Computed values

crystal & functional & remark & density of states within about 0.2 eV of the Fermi level [states/eV per atom] & spin polarisation near the Fermi level [%] & largest spin moment on one atom [μB] & experimental value \\
\hline
cubic SRO & PBEsol & not the ground state & 0.484 & 3.54 & 1.285 & SrRuO3 (Pnma): ordered moment = 1.4 μB (for Ru, neutron powder diffraction) \\